Simulation summary

According to PET-OMat-S (machine-learned potential), bismuth antimonide (Fm-3m, No. 225) has an energy difference ΔE with respect to the P2/m phase of 61.40 meV/atom. At the DFT-PBEsol level, Fe2PCl (P-4m2) shows a density of electronic states g(E) within roughly 0.2 eV on either side of the Fermi level of 0.811 states/eV per atom, a Fermi-surface average of v_F of 1.881 10⁵ m/s, a spin polarization near the Fermi level of -72.06 % and a maximum site-projected spin moment of 2.181 μB. At the DFT-r2SCAN level, an atomically thin sheet of MoV2O8 (+1% uniaxial strain along the shortest lattice vector, other dimensions fixed) shows an electron band mass of 0.97 m0. According to PBE0, NaCl-type strontium monoselenide (+2.4% uniaxial deformation along [001]) has a calculated E_g (direct) of 4.469 eV. In experiments on unstrained SrSe (Fm-3m), the smallest direct gap is 4.47 eV (single crystal, optical spectra). At the AM05 level, monoclinic Cu2GeS3 (Cc) (-1% biaxial strain in the (001) plane) shows a calculated E_g of 0.4 eV. In the lab, unstrained Cu2GeS3 (Cc) shows a band gap of 1.59 eV (exciton photoluminescence). At the AM05 level, zinc-blende gallium(III) antimonide shows a Vickers hardness (empirical model) of 4.651 GPa, a longitudinal wave speed c_L in a polycrystal of 4.029 km s⁻¹, an aggregate shear-wave velocity V_S of 2.360 km s⁻¹ and an elastic-constant Debye temperature T_D of 254.3 K. Experimentally, GaSb (F-43m) has a Knoop hardness of 450 kgf/mm² (25 g load, orientation-dependent), a longitudinal speed of sound of 4.3 km/s, a transverse speed of sound of 2.52 km/s and a Debye temperature of 265 K. At the MACE-MPA-0 (machine-learned potential) level, Nb2CoAl (F-43m) (remark: without LO-TO splitting) shows a highest optical phonon frequency at Γ of 296 cm-1. At the MACE-MPA-0+D3(BJ) (machine-learned potential) level, Zr5SiN8 (R-3m, No. 166) shows a formation energy of -1.4 eV/atom. According to DFT-PBEsol, cubic LaFeO3 (Pm-3m) (at 2 GPa) has a magnetic moment of 0.5 μ_B/atom. As measured, LaFeO3 (orthorhombic perovskite, Pnma) at ambient pressure has a saturation moment per atom of 0.0088 μB (single crystal, in a saturating field, weak ferromagnetic moment of canted antiferromagnet, bulk). According to DFT-r2SCAN, argutite (germanium(IV) oxide) has a calculated E_g of 1.9 eV. As measured, GeO2 (P42/mnm) has a band gap of 4.68 eV (rutile). At the DFT-PBEsol level, SnGe2SiO8 (P3m1) shows a formation energy of -1.8 eV/atom. At the rigid-ion Morse (force field) level, 1T-MnLi2O2 (+0.5% uniaxial deformation along [0001]) shows a lowest ω_opt(Γ) (< 0 if imaginary) of 211.7 cm-1. At the rSCAN level, a sheet of MnBiSbTe4 shows an E_vac − E_VBM of 4.9 eV. At the DFT-r2SCAN level, GaCaLiAs2 (P3m1, No. 156) (ε_biax = -1.2% in the (0001) plane) shows a volume per atom of 21 Å³/atom. According to DFT-PBEsol, TiSiC2 (R3m, No. 160) has a total (electronic + ionic) dielectric constant of 20. According to DFT-PBEsol, VMgSrO4 (I4mm, No. 107) (under an applied pressure of 15 GPa) has a magnetic moment of 0.1 μ_B/atom. According to Tersoff (force field), wurtzite SiGe ((0001) plane strained biaxially by +3.6%, remaining dimensions unchanged) has a lowest ω_opt(Γ) (< 0 if imaginary) of 119.7 cm-1. According to optB88-vdW, TiZr3O8 (Amm2, No. 38) (-1.5% [100] uniaxial strain, lateral dimensions fixed) (remark: doubtful) has an electron band mass of 2.38 m0. According to DFT-PBEsol, an atomically thin sheet of PbMg2Br6 has a mean nearest-neighbor separation of 2.707 Å, a vertical distance between the top and bottom atoms of 3.305 Å, a cell parameter a of 3.941 Å, a cell parameter along the b axis of 21.17 Å and an average distance from the Pb site to its 6 nearest neighbors of 2.999 Å. According to DFT (LDA), SiSn (Pmma, No. 51) (-1% uniaxial deformation along [010]) has a cell parameter a of 4.149 Å, a cell parameter along the b axis of 4.179 Å, a unit-cell edge length c of 6.005 Å, a volumetric mass density of 4.683 g/cm³, a mean nearest-neighbor separation of 2.492 Å and a shortest Si–neighbor distance in the first coordination shell of 2.417 Å. At the DFT-PBEsol level, W2MoO9 (Cmmm) (+3% biaxial strain in the (100) plane) shows a cell parameter a of 7.319 Å, a cell parameter along the b axis of 13.15 Å, a unit-cell edge length c of 3.906 Å, a volumetric mass density of 5.368 g/cm³, a mean nearest-neighbor separation of 1.920 Å and a shortest O–neighbor distance in the first coordination shell of 1.887 Å. According to DFT-PBEsol, Ni3Co (R-3m, No. 166) (ε_biax = +1.5% in the (0001) plane) has a density of electronic states g(E) within roughly 0.2 eV on either side of the Fermi level of 1.288 states/eV per atom, a Fermi-surface average of v_F of 2.826 10⁵ m/s, a spin polarization near the Fermi level of -74.55 %, a maximum site-projected spin moment of 1.711 μB, a strain-induced change in total energy of 7.341 meV/atom and an average of the two in-plane principal stresses (tension taken as positive) of 6.951 GPa. As measured, unstrained Ni3Co (alloy, Fm-3m) has an ordered moment of 1.9 μB (for Co, neutron diffuse scattering). At the DFT-PBE level, Sn3Si2GeO12 (P2, No. 3) (under an applied pressure of 2.5 GPa) shows a lowest ω_opt(Γ) (< 0 if imaginary) of 58.54 cm-1. According to DFT-PBEsol, ZnCdSSe (Pmm2, No. 25) (ε_biax = +1.5% in the (100) plane) has a strain-induced change in total energy of 3.267 meV/atom and an average of the two in-plane principal stresses (tension taken as positive) of 1.629 GPa. According to PET-OMAD-S (machine-learned potential), GaSc2Y2N5 (R3m, No. 160) has a formation energy of -1.6 eV/atom. According to DFT-PBE, a sheet of HfZrSe2Te2 (+3% uniaxial strain along a shortest lattice vector) has a strain-induced change in total energy of 5.755 meV/atom and a uniaxial stress (tension positive) of 1.419 N/m. At the MACE-MPA-0 (machine-learned potential) level, In2Ca2O5 (Ima2, No. 46) (ε_biax = -1% in the (001) plane) shows a volume per atom of 15 Å³/atom. According to LDA (VWN), Ni5PtRuMn (Immm, No. 71) has a density of electronic states g(E) within roughly 0.4 eV on either side of the Fermi level of 1.395 states/eV per atom, a spin polarization near the Fermi level of -6.53 % and a maximum site-projected spin moment of 3.212 μB. At the DFT-PBE level, Ti4WC5 (R-3m, No. 166) (ε_biax = +2% in the (10-10) plane) shows a volume per atom of 11 Å³/atom. At the PBE+D3(BJ) level, MoWNb2Se8 (Imm2, No. 44) shows a formation energy of -0.7 eV/atom. According to MACE-MPA-0 (machine-learned potential), WZ aluminium arsenide has a lowest ω_opt(Γ) (< 0 if imaginary) of 86.01 cm-1. At the WC level, NbZr2N3 (Immm, No. 71) (in the unit cell of Ti2NbN3) shows a density of electronic states g(E) within roughly 0.2 eV on either side of the Fermi level of 0.313 states/eV per atom.